Computed values

We ran OFR2 on AlCuPt2 [P4/mmm, no. 123] and found that its DOS near EF (about ±0.2 eV) is 0.192 states/eV per atom and its average vF is 6.284 10⁵ m/s.
When zincblende gallium mononitride [F-43m, no. 216] is calculated with HSE06 (remark: doubtful: it includes the strain energy of another functional's geometry), the E_f is -0.59 eV/atom. Measurements on GaN (P63mc) find a formation enthalpy of -100 kJ/mol.
We ran r2SCAN+rVV10 on AgPN2 [I-42d, no. 122] and found that its V/N is 10.9 Å³ per atom.
We ran HISS on MnRu2Sb [Fm-3m] and found that its DOS near EF (about ±0.2 eV) is 0.258 states/eV per atom, its DOS spin polarization near EF is 47.70 % and its largest atomic spin magnetic moment is 4.271 μ_B. Measurements on it find an ordered moment of 4.4 μB (for Mn, neutron diffraction).
When ordered Mg0.8Zn0.2O [Immm, no. 71] ((010)-plane biaxial strain: -3%) is calculated with r2SCAN, the longest center-to-vertex distance in the O coordination polyhedron is 2.155 Å and the strain along the (010) plane normal is 2.323 %.
We ran HISS+SOC on NbSbP2O10 [P4mm, no. 99] ((001)-plane biaxial strain: -0.8%) and found that its theoretical band-gap energy is 4.52 eV.
We ran vdW-DF3-opt1 on CuAg2Mg [I4/mmm, no. 139] ((110)-plane biaxial strain: -2.4%) and found that its V/N is 15.4 Å³ per atom.
When Al2LaSi2 [P-3m1, no. 164] is calculated with PET-MAD-S 1.6 (machine-learned potential), the lowest zone-center optical phonon frequency (negative if imaginary) is 125.0 cm^-1.